InGaMgO4 [No. 160], -1.6% biaxial strain parallel to (0001)
functional: LDA
volume: 11.2 Å³/atom

AgNbWO6 [No. 113]
functional: MS2
median energy of the optical transitions: 5.435 eV

TiIr2Ge [No. 225]
functional: r2SCAN
calculated band gap: 0.00 eV

Ba2Bi2O5 [No. 14]
functional: r2SCAN
lattice constant a: 7.416 Å
lattice constant b: 7.543 Å
lattice constant c: 6.169 Å
density: 7.567 g/cm³
mean distance to the nearest neighbour: 2.212 Å
β of the conventional cell: 100.6 °
measured: a = 7.341, b = 7.579, c = 6.072 Å (synchrotron X-ray and neutron powder diffraction, on the paper's own axes)

Hg2Cd4S2Te3Se [No. 8], lattice fixed to that of Hg2Zn4S2Te3Se
functional: r2SCAN
remark: doubtful: a control may not isolate what it is meant to, or may not be quite as described
mean distance from the Cd site to its 4 nearest neighbours: 2.605 Å

LuScO3 [No. 161]
functional: PBEsol
shear modulus (Hill average): 78.31 GPa
Young's modulus (Hill average): 203.3 GPa
elastic constant C11: 308.4 GPa
elastic constant C12: 151.3 GPa
elastic constant C13: 105.6 GPa
elastic constant C33: 213.2 GPa

Nb3Au5 [No. 123]
functional: LDA
density of states within about 0.2 eV of the Fermi level: 0.848 states/eV per atom

VNO2F6 [C2/m]
functional: r2SCAN+D3(BJ)
remark: doubtful
lattice constant a: 8.696 Å
lattice constant b: 5.750 Å
lattice constant c: 4.866 Å

AuSeO3 [No. 11]
functional: PBEsol
density: 8.070 g/cm³
mean distance to the nearest neighbour: 1.865 Å
lattice constant a: 5.742 Å
lattice constant b: 7.049 Å
lattice constant c: 6.746 Å
β of the conventional cell: 102.5 °

ZrTaC2 [No. 164]
functional: HSE06
elastic constant C33: 555.3 GPa
elastic constant C44: 237.8 GPa
Poisson's ratio (Hill average): 0.200
longitudinal speed of sound in a polycrystal: 7.501 km/s
transverse speed of sound in a polycrystal: 4.593 km/s
elastic Debye temperature: 661.6 K

Ag3Ru4 [No. 166], -1% biaxial strain parallel to (0001)
functional: r2SCAN
calculated band gap: 0.00 eV

HgCd4S3Se2 [Imm2], on the lattice of HgZn4S3Se2
functional: r2SCAN
calculated smallest direct gap: 1.271 eV